Pb2ZrSnO6 (P4/mmm, no. 123) was studied in DFT (LDA) (remark: doubtful: it includes the strain energy of another functional's geometry), where its heat of formation equals -2.29 eV atom⁻¹.

HfMoTe4 (Pmn21, no. 31) was studied in DFT (LDA) (remark: doubtful: it includes the strain energy of another functional's geometry), where its heat of formation equals -0.44 eV atom⁻¹.

GaAl2Sb3 (Cc) was studied in PBEsol+D3(BJ) (remark: doubtful: it includes the strain energy of another functional's geometry), where its heat of formation equals -0.05 eV atom⁻¹.

Within MACE-MPA-0 (machine-learned potential), Ni4PtGe (P-6m2, no. 187) is found to have a heat of formation of -0.10 eV atom⁻¹.

SnAs2S2Te2 (I-4m2, no. 119) was studied in AM05, where its heat of formation equals 0.08 eV atom⁻¹.

Within DFT-PBEsol, ordered Zr0.5Ti0.5VSi2 (Pmmm, no. 47) is found to have a heat of formation of -0.45 eV atom⁻¹.

Within rSCAN, ordered Ge0.5625Si0.4375 (Pm, no. 6) (remark: doubtful: it includes the strain energy of another functional's geometry) is found to have a heat of formation of 0.02 eV atom⁻¹.

Within DFT-PBEsol, HfMoO4 (P21/c, no. 14) is found to have a heat of formation of -2.70 eV atom⁻¹.

RbNiAsO4 (R-3, no. 148) was studied in PBE+U, where its heat of formation equals -1.79 eV atom⁻¹.

Within SCAN, Mg4TiSiO8 (F-43m, no. 216) is found to have a heat of formation of -3.17 eV atom⁻¹.

RuNbO4 (Cmmm, no. 65) was studied in rSCAN (remark: doubtful: it includes the strain energy of another functional's geometry), where its heat of formation equals -1.97 eV atom⁻¹.

Within SevenNet-l3i5+D3(BJ) (machine-learned potential), B4N3P (P-6m2, no. 187) (remark: doubtful: it relaxed to a cell whose proportions differ from the given one's by over 8%) is found to have a heat of formation of -0.34 eV atom⁻¹.

Al4PAs3 (Cc) was studied in PET-OMAD-S (machine-learned potential), where its heat of formation equals -0.46 eV atom⁻¹.

CsCuCl2 (Cmcm, no. 63) was studied in DFT (LDA) (remark: doubtful: it includes the strain energy of another functional's geometry), where its heat of formation equals -1.38 eV atom⁻¹.

Y3AlO6 (Cm, no. 8) was studied in DFT-PBEsol, where its heat of formation equals -3.40 eV atom⁻¹.

Pb6SSe4Te (P-6m2, no. 187) was studied in MACE-MPA-0 (machine-learned potential), where its heat of formation equals -0.43 eV atom⁻¹.

Ge2Sb2Se2Te3 (Cm, no. 8) was studied in SevenNet-l3i5 (machine-learned potential), where its heat of formation equals -0.13 eV atom⁻¹.

Within DFT-PBE, Hf3Nb5N8 (Fmm2, no. 42) (remark: doubtful: it includes the strain energy of another functional's geometry) is found to have a heat of formation of -1.52 eV atom⁻¹.

Within DFT-PBEsol, Cd6S5Te (P3m1, no. 156) is found to have a heat of formation of -0.55 eV atom⁻¹.

Within PBE+U, Ba2CrSn2O8 (P4bm, no. 100) is found to have a heat of formation of -2.30 eV atom⁻¹.

Within DFT-PBE, HfTi3C4 (P-43m) is found to have a heat of formation of -0.23 eV atom⁻¹.

Within WC, In2B2P3As (R3m, no. 160) (remark: doubtful: it includes the strain energy of another functional's geometry) is found to have a heat of formation of 0.16 eV atom⁻¹.

TiTaSi2 (Pmm2, no. 25) was studied in DFT-PBE (remark: doubtful: it includes the strain energy of another functional's geometry), where its heat of formation equals -0.37 eV atom⁻¹.

Within MACE-MPA-0 (machine-learned potential), Fe3Rh4In (Pmmm) is found to have a heat of formation of -0.11 eV atom⁻¹.

Within PBE+D3(BJ), HgBiO2 (R-3m, no. 166) is found to have a heat of formation of -0.63 eV atom⁻¹.

Within PET-OMat-S (machine-learned potential), NbBGe2 (R3m) is found to have a heat of formation of 0.19 eV atom⁻¹.

tin nitride (P63, no. 173) was studied in DFT-PBEsol, where its heat of formation equals 0.19 eV atom⁻¹.

Within DFT-PBE, LiCoO2 (P4/mmm) is found to have a heat of formation of -1.26 eV atom⁻¹. In the lab, LiCoO2 (R-3m) shows a formation enthalpy of -679.6 kJ/mol (powder, 300 K).

Within DFT-PBEsol, ordered CuCl0.6Br0.4 (Immm, no. 71) is found to have a heat of formation of -0.24 eV atom⁻¹.

ordered In0.5Ga0.5Sb (P3m1, no. 156) was studied in PET-OMat-S (machine-learned potential), where its heat of formation equals -0.10 eV atom⁻¹.

Ca2In2O5 (C2/c, no. 15) was studied in DFT (r2SCAN), where its heat of formation equals -2.30 eV atom⁻¹.

Within DFT-PBE, PdCo2 (P-3m1, no. 164) is found to have a heat of formation of 0.08 eV atom⁻¹.